According to r2SCAN+rVV10, chalcopyrite CuBSe2 (I-42d) has a net spin moment of 0.00 μ_B/atom.
According to r2SCAN+U, cerium uranium oxide (CeU$_2$O$_6$) (P3m1, trigonal) has a theoretical lowest direct bandgap of 0.23 eV.
At the DFT-HSE06 level, Sr3TaO4(PO4) (R3m) shows a theoretical band gap E$_g$ of 6.39 eV.
According to RPBE, W3Ni3C (Fd-3m) (compare: mixture) has a RPBE band gap of 0.00 eV.
According to r2SCAN+U fit to orders, Monte Carlo, CrO$_8$RbS$_2$ (P$\bar{3}$, trigonal) has a Curie temperature from exchange parameters fitted to energies of magnetic configurations of 4 K.
According to r2SCAN+U, sodium manganese vanadium oxide (NaMnVO$_4$) (Cmcm, orthorhombic) has a theoretical lowest direct bandgap of 2.78 eV.
At the r2SCAN+rVV10 level, As$_4$B$_2$O$_9$ (R3, rhombohedral) shows a heat of formation of -1.65 eV/atom.
According to DFT-r2SCAN, intermetallic LaFePt$_4$ (Cmmm, orthorhombic) has an atomic volume of 18.2 Å³ per atom.
According to DFT-r2SCAN, zirconium manganese germanide (ZrMn$_6$Ge$_6$) (P6/mmm, hexagonal) has a maximum local magnetic moment of 2.44 μ_B, a spontaneous magnetization of 0.00 T, an absolute value of the spin polarization at E$_F$ of 0.0 % and a ferromagnetic stabilization energy relative to the lowest competing magnetic order of -11 meV per magnetic atom. As measured, it has an ordered moment of 2.06 μB (for Mn, 300 K, neutron powder diffraction).
At the DFT-r2SCAN level, chromium iron germanide (CrFeGe$_2$) (P2$_1$, monoclinic) shows a maximum local magnetic moment of 2.33 μ_B, a spontaneous magnetization of 0.87 T, an absolute value of the spin polarization at E$_F$ of 68 % and a ferromagnetic stabilization energy relative to the lowest competing magnetic order of 12 meV per magnetic atom.
According to PBEsol+DMFT at 600 K with no U on the anions, paramagnetic, MnB2O4 (I-4) (double counting: following, kelvin: 600) has a gap in the paramagnetic DMFT spectral function of 4.6 eV, a maximum persistent local magnetic moment along one axis in the paramagnetic state (DMFT) of 4.8 μ_B and a largest DMFT instantaneous local moment m$_{inst}$ along the spin quantisation axis of 4.84 μ_B.
At the DFT-r2SCAN level, thortveitite-type As$_2$Ni$_2$O$_7$ shows a maximum local magnetic moment of 1.68 μ_B, a spontaneous magnetization of 0.00 T and a ferromagnetic stabilization energy relative to the lowest competing magnetic order of -23 meV per magnetic atom.
According to DFT-r2SCAN, Li5NiO4 (C2/m) has a theoretical lowest direct bandgap of 0.58 eV.
According to DFT-r2SCAN, Na2CuGaF7 (Imma) has an atomic volume of 12.3 Å³ per atom.
According to DFT-r2SCAN, indium antimonide (InSb) (Immm, orthorhombic) has an atomic volume of 27.5 Å³ per atom. In the lab, InSb (F-43m) shows a volume of 34.12 Å³/atom (diffraction).
According to r2SCAN+rVV10, hexagonal Rb$_3$Sb has a net spin moment of 0.00 μ_B/atom.
According to DFT-r2SCAN, intermetallic Pd$_3$Bi (P6$_3$/mmc, hexagonal) has a mass per unit volume of 12.70 g/cm^3, a decomposition energy (negative if stable) of 23 meV/atom, an E$_{coh}$ of 3.86 eV/atom and a D(E$_F$) of 0.58 per eV per atom.
According to DFT-r2SCAN, terbium niobium oxide (TbNbO$_4$) (Imm2, orthorhombic) has a heat of formation of -3.25 eV/atom.
At the r2SCAN+rVV10 level, sodium lithium telluride (NaLiTe) (P6$_3$mc, hexagonal) shows a mass per unit volume of 3.68 g/cm^3, a decomposition energy (negative if stable) of 36 meV/atom and an E$_{coh}$ of 2.88 eV/atom.
At the a constant relaxation time in r2SCAN with spin-orbit coupling level, silver protactinium selenide (AgPaSe$_3$) (Cmcm, orthorhombic) (temperature: 300, doping: 20) shows a thermopower at 300 K for electron doping of 10²⁰ cm⁻³ within the constant scattering time approximation of 72 uV/K and a Seebeck coefficient at 300 K and a hole concentration of 10²⁰ cm⁻³ in the constant relaxation time approximation of 89 uV/K.
At the DFT-r2SCAN level, Ni2OsIr3 (P4/mmm) shows a heat of formation of 0.04 eV/atom.
At the r2SCAN+U level, Mn3HF5 (I41md) shows a theoretical band gap E$_g$ of 3.40 eV.
At the DFT-r2SCAN level, intermetallic CaMgPd (Pnma, orthorhombic) shows a mass per unit volume of 4.23 g/cm^3, a decomposition energy (negative if stable) of -23 meV/atom, an E$_{coh}$ of 3.23 eV/atom and a D(E$_F$) of 0.40 per eV per atom.
At the r2SCAN+U+rVV10 level, cesium iron chloride (Cs$_2$FeCl$_4$) (Imma, orthorhombic) shows a theoretical band gap E$_g$ of 2.96 eV.
At the DFT-r2SCAN level, BBeEuF$_7$ (R3m, rhombohedral) (remark: the magnetic order is undecided) shows a net spin moment of 0.70 μ_B/atom.
At the DFT-r2SCAN level, KTcF6 (R-3m) (remark: the magnetic order is undecided) shows a maximum local magnetic moment of 1.08 μ_B.
At the r2SCAN+rVV10 level, barium magnesium molybdenum oxide (Ba$_2$MgMoO$_6$) (R$\bar{3}$m, rhombohedral) shows a net spin moment of 0.00 μ_B/atom.
According to DFT-r2SCAN, Co3InSnS2 (R-3m) has a theoretical lowest direct bandgap of 0.60 eV.
According to DFT-PBE, manganese aluminum silicide (MnAlSi) (Amm2, orthorhombic) has a mass per unit volume of 4.97 g/cm^3, a decomposition energy (negative if stable) of 40 meV/atom, an E$_{coh}$ of 4.34 eV/atom and a D(E$_F$) of 0.07 per eV per atom.
At the DFT-PBE level, BLuMgO$_4$ (C2/m, monoclinic) shows a net spin moment of 0.00 μ_B/atom.
According to DFT-PBE, chalcopyrite-type BeP$_2$Si has a mass per unit volume of 2.44 g/cm^3, a decomposition energy (negative if stable) of -134 meV/atom and an E$_{coh}$ of 4.21 eV/atom.
At the PBEsol+DMFT at 600 K level, Co$_2$O$_4$Si (Fd$\bar{3}$m, cubic) (double counting: following, kelvin: 600) shows a magnetic-ion contribution to the states at the poorer edge of the DMFT gap (0 if there is no gap or a wide band sets it) of 91 % and a mean long-time local moment on cobalt in dynamical mean-field theory of 2.9 μ_B.